cubic TaGaF6 in Fm-3m was studied in MS-PBEl, where its volume per atom equals 24.2 Å³ per atom.

Within r2SCAN+SOC, cubic Zr3Si in Pm-3n is found to have a volume per atom of 20.1 Å³ per atom.

Within r2SCAN meta-GGA, tetragonal VCuAl in P4/nmm is found to have a volume per atom of 13.2 Å³ per atom.

trigonal Sr3Ti2ZrO9 in P-3m1 ((0001) in-plane biaxial strain of -1.2%) was studied in DFT (PBEsol), where its volume per atom equals 12.3 Å³ per atom.

Within r2SCAN+D3(BJ), ZnIn3BiTe4 in P1 is found to have a volume per atom of 34.6 Å³ per atom.

Cu2Sb-type manganese aluminum germanide in P4/nmm (under uniaxial strain of +2% in the [001] direction) was studied in r2SCAN+rVV10, where its volume per atom equals 14.9 Å³ per atom. Experimentally, unstrained MnAlGe (P4/nmm) has a volume of 15.15 Å³/atom (diffraction).

Within PET-MAD-S 1.6 (machine-learned potential), tetragonal In2S2Se in I41md is found to have a volume per atom of 31.0 Å³ per atom.

Within DFT (PBEsol), triclinic Mg6SO3Se2 in P1 ((100) in-plane biaxial strain of +2%) is found to have a volume per atom of 17.6 Å³ per atom.

Within PET-MAD-S 1.6 (machine-learned potential), triclinic BeAl2Te3Se in P1 (under uniaxial strain of +3% in the [100] direction) is found to have a volume per atom of 27.8 Å³ per atom.

Within HSE06 hybrid DFT, tetragonal thallium tetrafluoroaluminate in P4/mmm is found to have a volume per atom of 14.4 Å³ per atom. In the lab, it shows a volume of 14.23 Å³/atom (diffraction).

Within r2SCAN meta-GGA, tetragonal Nb2MoNi in P4/mmm is found to have a volume per atom of 15.5 Å³ per atom.

cubic cadmium sulfide in F-43m ((111) in-plane biaxial strain of +3%) was studied in PET-MAD-S 1.6 (machine-learned potential), where its volume per atom equals 26.1 Å³ per atom. In experiments on unstrained CdS (F-43m), the volume is 24.81 Å³/atom (diffraction).

monoclinic Sn2Pt2S6TeSe in Cm was studied in HSE06+D3(BJ), where its volume per atom equals 20.9 Å³ per atom.

La6AsP3Se2 in C2 was studied in DFT (PBEsol), where its volume per atom equals 27.2 Å³ per atom.

Within r2SCAN meta-GGA, orthorhombic Na2Al2Po3Te in Fmm2 is found to have a volume per atom of 31.3 Å³ per atom.

rhombohedral Zr3TiS8 in R-3m (P = 2 GPa) was studied in PET-OMAD-S+D3(BJ) (machine-learned potential), where its volume per atom equals 19.3 Å³ per atom.